Compound; Symmetry; System; Functional; Result; experiment
beta-gallium mononitride; -; -; DFT-PBEsol; volume per atom 11.4 Å^3/atom; GaN (P63mc): volume = 11.52 Å³/atom (diffraction)
Si5GeN8; Cc; -1% biaxial strain in the (001) plane; DFT (r2SCAN); "strain-induced change in total energy 3.575 meV per atom; average in-plane stress (tensile positive) -4.974 GPa"; -
NiPS3 (nickel hexathiohypodiphosphate); C2/m, no. 12; -0.5% biaxial strain in the (001) plane; hybrid DFT (HSE06); calculated energy gap 2.61 eV; NiPS3 (C2/m): optical gap = 1.8 eV (roughly, the onset of absorption above weak d–d peaks, between 10 and 400 K, by spectroscopic ellipsometry, on a single crystal)
CrNiSe2; P-3m1; -; WC; "electronic density of states near the Fermi level (within about 0.2 eV) 0.594 states/eV per atom; spin polarisation in the vicinity of the Fermi level 52.63 %; maximum atom-resolved spin moment 2.813 μ_B"; -
Bi2RuTiO6; R-3, no. 148; -; PET-OMat-S (machine-learned potential); compression modulus 134 GPa; -
GeSi5; C2/m; +2.4% biaxial strain in the (100) plane; DFT-PBEsol; "strain-induced change in total energy 12.27 meV per atom; average in-plane stress (tensile positive) 3.882 GPa"; -
ordered GaAs0.625Sb0.375; Cm, no. 8; +1.5% uniaxial strain along [001], other dimensions held; DFT-PBE; "mean nearest-neighbor separation 2.534 Å; smallest first-neighbour distance of arsenic 2.479 Å; largest As–ligand distance in the first coordination shell 2.580 Å"; -
TlScS2; P63/mmc; +2% biaxial strain in the (0001) plane; DFT (LDA); calculated smallest direct gap 1.321 eV; -